Computed values

Calculations on a sheet of BiGe2SbS5 (+1.5% biaxial strain in its plane) with HSEsol yield a theoretical band gap of 0.88 eV.

Calculations on In2Ba3O3Se3 (Imm2) with AM05 yield a theoretical band gap of 0.52 eV.

Calculations on Ga3PAs2 (P3m1) with HSE06 yield a theoretical band gap of 1.73 eV.

Experiment gives GeO2 (P3121) a band gap of 6.6 eV (hexagonal, quartz type). Calculations on alpha-quartz germanium oxide with PBE yield a theoretical band gap of 3.09 eV.

Calculations on BiSbS3 (C2) (+3.6% (100) biaxial strain, out-of-plane dimension fixed) with PBE+D3(BJ) (remark: doubtful: it relaxed to a cell whose proportions differ from the given one's by over 8%) yield a theoretical band gap of 0.91 eV.

With revTPSS, we obtain for SrCaHfSnO6 (F-43m) a theoretical band gap of 3.99 eV.

Calculations on Ga2CuAgSe4 (I-4) with PBEsol (remark: doubtful: the gap is so narrow that the bands may be crossed or inverted) yield a theoretical band gap of 0.12 eV.

Calculations on LiAgSbNbO6 (R3) with PBEsol yield a theoretical band gap of 1.54 eV.

Measurements on Al0.25Ga0.75N (alloy) find an optical gap of 4.2 eV (film, nanostructure, 10 K, approximate absorption edge, waveguide layer in GaN quantum dot heterostructure, photoluminescence excitation). Calculations on Ga3AlN4 (P3m1) (+1% uniaxial strain along [0001]) with GW (G0W0 from PBE) yield a theoretical band gap of 3.25 eV.

With r2SCAN0, we obtain for TiSnPb2O6 (P4mm) a theoretical band gap of 3.92 eV.

With B3PW91, we obtain for In4SbAs3 (P-43m) a theoretical band gap of 0.00 eV.

As measured, SbO2 (Pna21) has a band gap of 3.26 eV (powder, UV-vis absorption at room temperature). Calculations on beta-antimony(III,V) oxide (C2/c) with PBEsol yield a theoretical band gap of 2.20 eV.

Calculations on ordered KCl0.5Br0.5 (R-3m) (+1% (0001) biaxial strain, out-of-plane dimension fixed) with PBEsol yield a theoretical band gap of 4.46 eV.

With PBE+D3(BJ), we obtain for RbIF2 (R-3m) (on the lattice of CsIF2) a theoretical band gap of 2.49 eV.

With PBEsol, we obtain for Ta2WN3 (P-6m2) (fixed WMo2N3 cell) a theoretical band gap of 0.00 eV.

Experimentally, PdSe (P42/m) has a band gap of 0.2 eV (thermal gap). With SCAN, we obtain for PdSe (palladium monoselenide) (P63mc) a theoretical band gap of 0.00 eV.

In the lab, CuBiSeO (P4/nmm) shows a band gap of 0.8 eV (ZrSiCuAs type, indirect). With HSE06, we obtain for CuBiSeO (P4/nmm) a theoretical band gap of 1.25 eV.

Experiment gives Ba0.5Sr0.5TiO3 (alloy, Pm-3m) an optical gap of 3.96 eV (film). With GW (G0W0 from PBE), we obtain for ordered Ba0.5Sr0.5TiO3 (Amm2) a theoretical band gap of 3.34 eV.

With MS2, we obtain for SnGeO4 (F-43m) a theoretical band gap of 2.14 eV.

With HSEsol, we obtain for ordered CuIn0.5Al0.5O2 (P-3m1) (biaxially strained by -2% in the (10-10) plane) a theoretical band gap of 2.16 eV.

Calculations on orthorhombic CsPbBr3 (Pnma) with PBE0 yield a theoretical band gap of 4.42 eV.

With HSE06+D3(BJ), we obtain for MgLiSb (P4/nmm) a theoretical band gap of 0.00 eV.

With HSE06, we obtain for TiGe (F-43m) a theoretical band gap of 0.64 eV.

With HSE06@PBE, we obtain for HfCdCl6 (R-3m) a theoretical band gap of 5.42 eV.

With HSE06@PBE, we obtain for Ga8Se7S (P3m1) (+1% biaxial strain in the (0001) plane) a theoretical band gap of 1.28 eV.

Calculations on ordered In0.5GaAl0.5O3 (Cm) (biaxially strained by -0.75% in the (010) plane) with PBE yield a theoretical band gap of 2.07 eV.

In the lab, unstrained AgBiS2 (alloy, Fm-3m) shows a band gap of 0.98 eV (295 K, UV-Vis-NIR absorption). Calculations on AgBiS2 (silver bismuth disulfide) (R-3m) (+1.2% strain applied along the [11-20] axis) with r²SCAN yield a theoretical band gap of 0.61 eV.

With r²SCAN, we obtain for CrTiS2 (P-3m1) a theoretical band gap of 0.00 eV.

Calculations on Sn2NiPdAg4 (Pm) (biaxially strained by +3% in the (001) plane) with PBEsol yield a theoretical band gap of 0.00 eV.

With PBEsol, we obtain for ordered Cd0.6Zn0.4S (I4/mmm) (fixed Mg3Zn2S5 cell) a theoretical band gap of 0.00 eV.

Calculations on MgZnSe2 (R-3m) with HSE06@PBE yield a theoretical band gap of 1.14 eV.

Calculations on PbGe2Te3 (Immm) with vdW-DF-cx yield a theoretical band gap of 0.55 eV.